{"compound": "Hf4Ti3N7", "space_group": "C2/m", "system": "ε = +2% along [010], all other strain components zero", "method": "DFT (PBEsol)", "calculated Eg [eV]": 0.00}
{"compound": "HfW2N3", "space_group": "P2/m", "system": "under 5 GPa", "method": "DFT (PBEsol)", "electronic density of states near the Fermi level (within about 0.4 eV) [states/eV per atom]": 0.506}
{"compound": "Ga2AlN3", "space_group": "P3m1", "system": "+4.5% biaxial strain in the (0001) plane", "method": "HSE06@PBE", "calculated Eg [eV]": 2.87, "experiment": "Ga2AlN3 (alloy, P63mc): band gap = 4.09 eV (film, photoluminescence peak)"}
{"compound": "Si8C3Ge5", "space_group": "Pm", "system": "at 4 GPa", "method": "r2SCAN meta-GGA", "maximum first-shell bond length around carbon [Å]": 2.134, "volume strain εV [%]": -3.784}
{"compound": "Nb5N6", "space_group": "P63/mcm", "method": "PET-OMat-S (machine-learned potential)", "formation energy per atom [eV atom⁻¹]": -1.05}
{"compound": "Ag3BO3", "space_group": "R32", "method": "DFT (PBEsol)", "volume [Å^3/atom]": 12.8, "experiment": "volume = 13.59 Å³/atom (diffraction)"}
{"compound": "In2YAlN4", "space_group": "Pm", "method": "HSE06 hybrid DFT", "calculated Eg [eV]": 1.61}
{"compound": "TaMo3S8", "space_group": "P-6m2", "system": "-0.5% biaxial strain in the (0001) plane", "method": "DFT-LDA", "electronic density of states near the Fermi level (within about 0.4 eV) [states/eV per atom]": 0.173}
{"compound": "MoReS2Se2", "space_group": "Cm", "method": "PBE+D3(BJ)", "volume [Å^3/atom]": 18.3}
{"compound": "LiFeP", "space_group": "P4/nmm", "system": "-1.5% uniaxial strain along [001]", "method": "DFT (PBEsol)", "electronic density of states near the Fermi level (within about 0.2 eV) [states/eV per atom]": 0.515, "strain energy [meV/atom]": 1.056, "uniaxial stress σ (positive in tension) [GPa]": -1.688}
{"compound": "A15 Cr3Ir", "system": "+0.8% uniaxial deformation along [110]", "method": "DFT (PBEsol)", "electronic density of states near the Fermi level (within about 0.2 eV) [states/eV per atom]": 1.486, "strain energy [meV/atom]": 0.667, "uniaxial stress σ (positive in tension) [GPa]": 2.234}
{"compound": "aluminium", "method": "DFT (PBEsol)", "density [g/cm3]": 2.770, "average nearest-neighbour interatomic distance [Å]": 2.839, "unit cell dimension a [Å]": 4.014, "mean Al-site bond distance (CN = 12) [Å]": 2.839, "experiment": "density = 2.699 g/cm³ (298 K, hard drawn), a = 4.04 Å"}
{"compound": "Ag2ZnIn2S5", "space_group": "P3m1", "system": "biaxially strained by +1.5% in the (0001) plane", "method": "PBE+D3(BJ)", "out-of-plane strain ε⊥ for the (0001) orientation [%]": -1.463}
{"compound": "3C-carborundum", "space_group": "F-43m", "system": "-1.2% uniaxial deformation along [001]", "method": "Tersoff (force field)", "volume [Å^3/atom]": 9.7, "experiment": "unstrained SiC (F-43m): volume = 10.35 Å³/atom (diffraction)"}
{"compound": "PdAl2", "space_group": "Fm-3m", "method": "DFT (PBEsol)", "density [g/cm3]": 5.216, "average nearest-neighbour interatomic distance [Å]": 2.550, "unit cell dimension a [Å]": 5.889, "mean Pd-site bond distance (CN = 8) [Å]": 2.550}
{"compound": "MnPd2", "space_group": "Pnma", "system": "-1% biaxial strain in the (001) plane", "method": "MACE-MPA-0 (machine-learned potential)", "volume [Å^3/atom]": 15.2}